First-principles data

| Formula | Symmetry | Case | experiment | Theory | Result |
|---|---|---|---|---|---|
| CsKNaSb | P-3m1 | uniaxial strain ∥ [11-20]: -1.5% | - | DFT-HSE06 | lowest zone-center optical phonon frequency (negative if imaginary) 34.01 cm⁻¹ |
| B2 potassium hydride | - | biaxially strained by -1.2% in the (001) plane | unstrained KH (Fm-3m): volume = 23.15 Å³/atom (diffraction) | DFT-HSE06 | atomic volume 19.0 Å³/atom |
| PdCu4Sn | F-43m | - | - | DFT-HSE06 | lowest zone-center optical phonon frequency (negative if imaginary) 50.72 cm⁻¹ |
| CH5NO2 | Pc | under 3 GPa pressure | - | r²SCAN+D3(BJ) | atomic volume 7.4 Å³/atom |